Calculated properties

| Formula | Symmetry | System | Functional | Result | expt. |
|---|---|---|---|---|---|
| ordered Sn0.5Si0.5O2 | C2221, #20 | point defect Bi_Sn, 1 in every 4 substituted | DFT (r2SCAN) | lattice constant a 7.409 Å; lattice constant b 7.021 Å; lattice constant c 7.669 Å; mean distance from the doped site to its 4 nearest neighbours 2.108 Å; change in volume per atom 3.159 % | - |
| ordered W0.75Mo0.25S0.5Se1.5 | P3m1, #156 | point defect Sb_Se (site 6 of 6), Sb doping level: 5.56% | PBE+D3(BJ) | lattice constant a 3.257 Å; lattice constant c 25.22 Å; mean distance from the doped site to its 3 nearest neighbours 2.759 Å; change in volume per atom 0.624 % | - |
| AlNi | R-3m, #166 | - | DFT-PBEsol | lattice constant a 2.701 Å; lattice constant c 11.58 Å; density 5.833 g/cm³; mean distance to the nearest neighbour 2.482 Å; shortest distance between two atoms 2.482 Å | AlNi (Pm-3m): density 5.86 g/cm³ |
| CHfNZr | P4/mmm, #123 | - | DFT-PBE | lattice constant a 3.270 Å; lattice constant c 4.618 Å; density 9.944 g/cm³; mean distance to the nearest neighbour 2.309 Å; shortest distance between two atoms 2.309 Å | - |
| alpha-TiNBr | Pmmn | - | PBE+D3(BJ) | lattice constant a 3.347 Å; lattice constant b 3.925 Å; lattice constant c 8.265 Å | a = 3.927, b = 3.349, c = 8.332 Å (on the paper's own axes) |
| N2OSiTi | Cc, #9 | point defect Al_Si, 1 in every 6 substituted | DFT-PBEsol | lattice constant a 9.603 Å; lattice constant b 5.818 Å; lattice constant c 5.133 Å; mean distance from the doped site to its 4 nearest neighbours 1.833 Å; change in volume per atom 1.765 % | - |
| face-centered cubic Au | - | - | DFT-PBE | lattice constant a 4.177 Å; density 17.96 g/cm³; mean distance to the nearest neighbour 2.953 Å; mean distance from Au to its 12 nearest neighbours 2.953 Å | a = 4.07 Å (face-centered cubic, 293 K, printed as angstrom, possibly old kX scale), density 19.3 g/cm³ (pure) |
| BeCSiTe | R3m, #160 | - | PBE+D3(BJ) | lattice constant a 3.430 Å; lattice constant c 18.83 Å; density 4.588 g/cm³; mean distance to the nearest neighbour 2.020 Å; mean spacing of the layers 6.276 Å | - |